DFT results

formula, space group, case, functional, remark, result, observed
LiBaBi, P-62m, -1% [0001] uniaxial strain, PBE+D3, without LO-TO splitting, ω_max(Γ) 251 cm⁻¹, -
AlB2-type HfB2, P6/mmm, -, LDA, -, average volume per atom 9.6 Å³ per atom, volume 9.90 Å³/atom (diffraction)
NaLiHgTe2, P-4m2, -, WC, -, mh* (harmonic average over directions) 0.169 mₑ, -
LaMn2Si2, I4/mmm, +4.5% uniaxial strain along [110], PBE, -, "electronic DOS in a window of about ±0.2 eV centered on the Fermi energy 0.632 states/eV per atom; spin polarization near the Fermi level -24.02 %; highest spin magnetic moment among all atomic sites 1.947 μB; ΔE vs. the undeformed cell 19.14 meV atom⁻¹; σ (uniaxial, tension positive) 7.892 GPa", "unstrained LaMn2Si2 (I4/mmm): ordered moment 2.74 μB (for Mn, 4.2 K, neutron powder diffraction)"
YAl3O6, R3, -, TPSS, doubtful, mh* (harmonic average over directions) 1.043 mₑ, -
wurtzite boron nitride, -, "under biaxial strain of -3% in the (10-10) plane, other dimensions fixed", PET-OMAD-S (machine-learned potential), -, lowest zone-center optical phonon frequency (negative if imaginary) 432.6 cm⁻¹, -
PbAl2S4, Cccm, (001) in-plane biaxial strain of -1%, PBEsol, -, calculated minimum direct band gap 2.610 eV, -
CaIn2Se4, I-4, -, PET-MAD-S 1.6+D3(BJ) (machine-learned potential), -, average volume per atom 28.6 Å³ per atom, -